1. Ge₇C (space group P3m1): PET-OMAD-S (machine-learned potential) atomic volume 19.9 Å³/atom
2. Ga6AlP4As3 (space group R3m): MACE-MPA-0 (machine-learned potential) atomic volume 22.0 Å³/atom
3. Gd-Na-In-Hg compound GdNaInHg (space group P4/nmm): PW91 (remark: doubtful) N(E) within ~0.2 eV of EF 0.752 states/eV per atom, spin polarization near EF -32.66 %
4. MnMoN₂ (manganese molybdenum nitride) (space group P6̄m2), 3 GPa: HSE calculated E_gap 0.00 eV
5. CaInAs (calcium indium arsenide) (space group P6₃/mmc): GGA-PBE (remark: doubtful: it includes the strain energy of another functional's geometry) formation energy from the elements -0.44 eV/atom
6. Hg₇SeSTe₅ (space group Cm), biaxially strained by +1.5% in the (001) plane: SCAN atomic volume 32.6 Å³/atom
7. SnSi₃C₂Ge₂ (space group Cm): GFN1-xTB (tight binding) atomic volume 17.0 Å³/atom
8. TaWMo2As4 (space group Pmm2): vdW-DF-cx N(E) within ~0.2 eV of EF 0.522 states/eV per atom
9. rock salt PbSe: r²SCAN bulk modulus 54 GPa [experimental value: bulk modulus 54.1 GPa]
10. Ag-In-Sn compound AgInSn₂ (space group P6̄m2): DFT-LDA atomic volume 24.8 Å³/atom
11. ZrNBr (space group Cmmm), 6 GPa: GGA-PBEsol calculated E_gap 0.00 eV
12. Al₄P₂AsSb (space group Pmm2): GGA-PBEsol atomic volume 23.0 Å³/atom
13. 2H-WSe₂, -1.5% [0001] uniaxial strain: PBE+D3(BJ) average lateral strain 0.096 %
14. CuMgPCl (space group Pmm2), uniaxially strained by +1.5% along [100], zero transverse strain: GGA-PBE mean nearest-neighbor separation 2.329 Å, min. P–1NN distance 2.211 Å, longest P–neighbour distance in the first coordination sphere 2.506 Å
15. SrHfP₆ (strontium hafnium phosphide) (space group Cm): GGA-PBE formation energy from the elements -0.43 eV/atom
16. GaP (gallium phosphide): HSE03 calculated minimum direct band gap 2.702 eV [experimental value: smallest direct gap 2.8 eV]